Computed values

| compound | symmetry | system | method | remark | result | measured |
|---|---|---|---|---|---|---|
| InGaAl2P4 | R3m | -0.75% biaxial strain in the (10-10) plane | PBEsol | - | V/N 21.3 Å^3/atom | - |
| Sr2HfTaO6 | C2/m | - | LDA | without LO-TO splitting | top zone-centre optical mode 832 1/cm | - |
| rutile TiO2 | - | ε_biax = +0.75% in the (001) plane | PBE | - | V/N 10.8 Å^3/atom | unstrained TiO2 (P42/mnm): volume 10.38 Å³/atom (diffraction) |
| PbMnCu2S4 | #121 | - | PBE | - | electronic density of states near the Fermi level (within about 0.2 eV) 0.338 states/eV per atom; degree of spin polarisation around E_F 75.19 %; maximum local spin moment 3.091 μ_B | - |
| NiCo5Fe6 | #65 | +1% biaxial (001) strain at constant perpendicular cell length | CHGNet 0.3.0 (machine-learned potential) | doubtful: it relaxed to a cell whose proportions differ from the given one's by over 8% | E_strain 2.223 meV/atom; average in-plane normal stress (+ tensile, − compressive) 3.129 GPa | - |
| MgS | #225 | keeping the MgSe lattice | PBEsol | - | Hill shear modulus 33.08 GPa; Hill-averaged Young's modulus 77.67 GPa; elastic stiffness constant C11 66.66 GPa; elastic stiffness constant C12 26.26 GPa; elastic stiffness constant C44 46.03 GPa | - |
| BN | #42 | - | LDA | - | V/N 8.5 Å^3/atom | BN (F-43m): volume 5.91 Å³/atom (diffraction) |
| HgCd5S6 | #156 | [0001], [11-20] shear strain component = +1.12% | r²SCAN | - | m_h* (harmonic average over directions) 0.373 m_e; E_strain 0.142 meV/atom; shear stress τ 0.159 GPa | - |
| FePd3 | #166 | keeping the Ni3Fe lattice | WC | - | magnetic moment per atom 0.71 Bohr magnetons per atom | unstrained FePd3 (Pm-3m): saturation moment per atom 1.147 μB (experimental moment per unit cell) |
| CuAlGeSe4 | I-4 | +2% biaxial strain in the (100) plane, other dimensions held | vdW-DF-C09 | - | conduction-band effective mass 0.15 m_e | - |
| NaAs | #216 | - | PET-OMat-S (machine-learned potential) | doubtful: the cell is unstable against strain in DFT | bulk modulus K 10 GPa | - |
| cubic GaN | - | - | r2SCAN+D3(BJ) | - | V/N 11.6 Å^3/atom | GaN (P63mc): volume 11.52 Å³/atom (diffraction) |
| Sr2InMnO5F | Pmmm | - | PBE | not the ground state; doubtful: it includes the strain energy of another functional's geometry | ΔE_f -2.23 eV/atom | - |
| In2Cd3GeO8 | #8 | ε_biax = +2.25% in the (001) plane | HSE06@PBE | - | theoretical minimum direct energy gap 1.693 eV | - |
| AlNdSi | #109 | - | PBE | - | magnetic moment per atom 1.14 Bohr magnetons per atom | saturation moment per atom 0.9667 μB (noncentrosymmetric tetragonal I4_1md, single crystal, in a saturating field, 2 K, magnetometry) |
| InP | - | [110], [001] shear strain component = +1.2% | PET-OMAD-S (machine-learned potential) | - | E_strain 0.525 meV/atom; shear stress τ 0.533 GPa | - |
| Ga2NSb | P3m1 | - | r2SCAN+rVV10 | doubtful: it includes the strain energy of another functional's geometry | ΔE_f -0.13 eV/atom | - |
| CuAu-ordered Ga2SbAs | #115 | +1.6% biaxial (110) strain at constant perpendicular cell length | PBE | - | E_strain 4.758 meV/atom; average in-plane normal stress (+ tensile, − compressive) 1.798 GPa | - |
| Ge3Si | #156 | - | PBE | - | a 4.012 Å; c 13.17 Å; ρ 4.450 g/cc; average nearest-neighbor distance 2.450 Å | - |
| Al2GaScS6 | #146 | - | MACE-MPA-0 (machine-learned potential) | without LO-TO splitting | top zone-centre optical mode 343 1/cm | - |
| WO3 | Pm-3m | +1.6% biaxial strain in the (001) plane | r²SCAN | - | V/N 14.2 Å^3/atom | unstrained WO3 (P21/c): volume 13.24 Å³/atom (diffraction) |
| TiSn2S3Se3 | Cm | - | HSE06 | - | theoretical minimum direct energy gap 1.225 eV | - |
| NbTaC | #164 | ε_biax = -0.75% in the (11-20) plane | optB86b-vdW | - | E_strain 2.163 meV/atom; average in-plane normal stress (+ tensile, − compressive) -3.489 GPa | - |
| MoSSe | P-6m2 | +3% biaxial strain in the (0001) plane | PBE+D3(BJ) | - | E_strain 23.93 meV/atom; average in-plane normal stress (+ tensile, − compressive) 6.766 GPa | - |
| rutile-type FeF2 | - | - | PBEsol | - | theoretical energy band gap 0.35 eV | - |
| SnTiSr2O6 | #123 | at 5 gigapascals | PBEsol | - | V/N 12.3 Å^3/atom | - |
| HgMgSe2 | #115 | - | LDA | - | lowest optical-branch frequency at the BZ center (negative for an imaginary mode) 35.85 1/cm | - |
| ZrS2 | #29 | [100] axis strained uniaxially by +0.75% | RPBE | - | theoretical energy band gap 0.91 eV | unstrained ZrS2 (phase not stated): band gap 1.68 eV (indirect) |
| AlSi2TaO8 | I-4m2 | - | PBE | - | theoretical energy band gap 4.01 eV | - |
| Ru | - | ε_biax = -0.5% in the (0001) plane | PBE | - | electronic density of states near the Fermi level (within about 0.2 eV) 0.767 states/eV per atom; average band velocity magnitude at E_F 7.101 10⁵ m/s | - |
| AlFeBi2O6 | #146 | [1-100] axis strained uniaxially by +2.4% | HSE06 | not the ground state; doubtful: the step to a band edge, which was taken from another method's bands, may not hold here | theoretical energy band gap 3.11 eV | - |
| cubic Laves phase Co2Nb | - | +2% biaxial (001) strain at constant perpendicular cell length | PBEsol | - | electronic density of states near the Fermi level (within about 0.2 eV) 1.749 states/eV per atom | - |